Calculations on φ-AgIn2 (space group I4/mcm) with LDA yield a formation enthalpy of -0.1 eV atom⁻¹.
Calculations on Mg1 Sb2 (space group I4/mcm) with PBEsol yield a formation enthalpy of -0.1 eV atom⁻¹.
With PBEsol, we obtain for Cd1 Hg1 S1 Se1 (space group P3m1) a formation enthalpy of -0.4 eV atom⁻¹.
Calculations on P1 Ta1 (space group P63/mmc) with PBE yield a formation enthalpy of -0.9 eV atom⁻¹.
Calculations on Ba2 Cl1 P1 (space group R-3m) with r²SCAN yield a formation enthalpy of -2.0 eV atom⁻¹.
With PBEsol, we obtain for Al2 Ge2 La1 (space group P-3m1) a formation enthalpy of -0.5 eV atom⁻¹.
With PET-OMAD-S (machine-learned potential), we obtain for C1 N2 Nb1 Zr2 (space group P3m1) a formation enthalpy of -1.5 eV atom⁻¹.
With r²SCAN, we obtain for TiAlN2 (space group P-4m2) (remark: doubtful: it includes the strain energy of another functional's geometry) a formation enthalpy of -1.4 eV atom⁻¹.
Calculations on half-Heusler MgCuSn with TPSS yield a formation enthalpy of -0.2 eV atom⁻¹.
With r2SCAN+rVV10, we obtain for Hf2 Ir1 (space group I4/mcm) (remark: doubtful: it includes the strain energy of another functional's geometry) a formation enthalpy of -0.7 eV atom⁻¹.
Calculations on Al1 Mo1 Nb1 Ti1 (space group F-43m) with PBEsol yield a formation enthalpy of -0.2 eV atom⁻¹.
Calculations on TaTiMoP3 (space group P3m1) with PET-OMat-S (machine-learned potential) yield a formation enthalpy of -0.9 eV atom⁻¹.
With r²SCAN, we obtain for TlSe-type TlInS2 (space group I4/mcm) a formation enthalpy of -0.7 eV atom⁻¹.
With r²SCAN, we obtain for delta-TiH2 a formation enthalpy of -0.5 eV atom⁻¹. As measured, TiH2 (Fm-3m) has a formation enthalpy of -144 kJ/mol, or -0.497 eV/atom (cubic, 298 K).
With PBEsol, we obtain for Mg1 Pb2 S2 Se1 (space group P-3m1) a formation enthalpy of -0.8 eV atom⁻¹.
Calculations on C1 Hf2 P1 (space group R-3m) with MACE-MPA-0 (machine-learned potential) yield a formation enthalpy of -1.1 eV atom⁻¹.
With PET-OMAD-S+D3(BJ) (machine-learned potential), we obtain for Al2 Ga1 N4 Sc1 (space group R-3m) a formation enthalpy of -1.3 eV atom⁻¹.
With PBE, we obtain for L12 Pt3Y (space group Pm-3m) a formation enthalpy of -1.0 eV atom⁻¹. Experiment gives it a formation enthalpy of -347.6 kJ/mol (direct synthesis calorimetry).
With PBEsol, we obtain for Pb2 Te3 Zn1 (space group P-3m1) a formation enthalpy of -0.3 eV atom⁻¹.
Calculations on N2 Nb1 Ta1 (space group P-6m2) with PBEsol yield a formation enthalpy of -1.3 eV atom⁻¹.
With vdW-DF-C09, we obtain for YGaN2 (space group I-42d) (remark: doubtful: it includes the strain energy of another functional's geometry) a formation enthalpy of -1.2 eV atom⁻¹.
With PBEsol, we obtain for Cu1 Ru1 (space group P-6m2) a formation enthalpy of 0.3 eV atom⁻¹.
Calculations on Al2 Co1 Ru1 (space group P4/mmm) (1:1 superlattice) with r²SCAN yield a formation enthalpy of -0.6 eV atom⁻¹.
With LDA, we obtain for Al1 N4 Sc2 Y1 (space group Cmmm) (remark: doubtful: it includes the strain energy of another functional's geometry) a formation enthalpy of -2.0 eV atom⁻¹.